Calculated properties

| formula | symmetry | case | functional | remark | result | measured |
|---|---|---|---|---|---|---|
| wurtzite CuCl | P63mc | +1% biaxial strain in the (0001) plane, other dimensions held | DFT (PBE) | without LO-TO splitting | highest Γ-point phonon frequency 237 cm-1 | unstrained CuCl (F-43m): highest zone-centre phonon = 173 cm⁻¹ (single crystal, 80 K, Raman) |
| WO3 | P4/nmm | +1.5% biaxial strain in the (001) plane | HSE06@PBE | - | theoretical lowest direct bandgap 2.163 eV | unstrained WO3 (P21/c): smallest direct gap = 3.5 eV (direct optical gap, photoelectrochemical) |
| Ni2Zn2SbAs | P4mm | -1.5% uniaxial strain along [001] | PET-OMat-S (machine-learned potential) | - | frequency of the lowest Γ-point optical mode (negative values denote imaginary frequencies) 83.18 cm-1 | - |
| Ag-Zn-Ga compound Ag<sub>3</sub>Zn<sub>3</sub>Ga<sub>2</sub> | Pmm2 | - | DFT (PBEsol) | doubtful: it includes the strain energy of another functional's geometry | enthalpy of formation -0.03 eV per atom | - |
| PbSe2O5 | P21/c | - | DFT (PBEsol) | - | enthalpy of formation -0.95 eV per atom | - |
| LaBCO (Ba<sub>2</sub>LaCu<sub>3</sub>O<sub>7</sub>) | Pmmm | +1.5% biaxial strain in the (001) plane | PET-OMAD-S (machine-learned potential) | - | E(ε) − E(0) 4.487 meV/atom; average in-plane stress (tensile positive) 3.450 GPa | - |
| Ba<sub>2</sub>Sn<sub>2</sub>O<sub>5</sub>Te | I422 | at 2 GPa | optB88-vdW | - | electronic DOS in a window of about ±0.2 eV centered on the Fermi energy 0.173 states/eV per atom | - |
| Sc2PCl3 | P4/mmm | +3% uniaxial strain along [110] | PET-MAD-S 1.6 (machine-learned potential) | - | mean atomic volume 23.3 Å3/atom | - |
| WMo<sub>2</sub>N<sub>3</sub> (tungsten molybdenum nitride) | P-3m1 | - | SCAN | doubtful: it includes the strain energy of another functional's geometry | energy relative to the P-6m2 ordering -2.537 meV/atom | - |
| GeZr<sub>2</sub>O<sub>6</sub> | C2 | - | DFT-LDA | doubtful: it includes the strain energy of another functional's geometry | enthalpy of formation -2.88 eV per atom | - |
| Co-Cu compound CoCu | P3m1 | +1% biaxial strain in the (0001) plane | r2SCAN meta-GGA | - | electronic DOS in a window of about ±0.2 eV centered on the Fermi energy 0.495 states/eV per atom; near-E<sub>F</sub> spin polarization -41.87 %; largest local magnetic moment (spin contribution) 1.952 μB | - |
| Si<sub>2</sub>GeN<sub>4</sub> | P2<sub>1</sub>/m | +2% uniaxial strain along [010] | DFT (PBEsol) | - | electron effective mass 0.42 mₑ | - |
| nickelous oxide (NiO) | R-3m | - | PBEsol+U | - | largest local magnetic moment (spin contribution) 1.663 μB | ordered moment = 2 μB (rhombohedral, for Ni, neutron diffraction) |
| Ta-Ru-Ni-Al compound TaRuNiAl | P4mm | - | PET-OMat-S (machine-learned potential) | - | elastic stiffness constant C<sub>44</sub> 74.92 GPa; Poisson's ratio (Hill) 0.360; longitudinal sound speed in the polycrystalline material 5.026 km s⁻¹; S-wave velocity of the polycrystalline material 2.349 km s⁻¹; Debye temperature from elastic constants 324.9 K | - |
| Ag5FCl4 | I4/mmm | - | PET-MAD-S 1.6 (machine-learned potential) | - | enthalpy of formation -0.70 eV per atom | - |
| Co-Ni-Cu compound Co<sub>4</sub>Ni<sub>3</sub>Cu | Pmmm | +3% uniaxial strain along [010] | optB86b-vdW | - | electronic DOS in a window of about ±0.2 eV centered on the Fermi energy 1.130 states/eV per atom; near-E<sub>F</sub> spin polarization -71.57 %; largest local magnetic moment (spin contribution) 1.648 μB | - |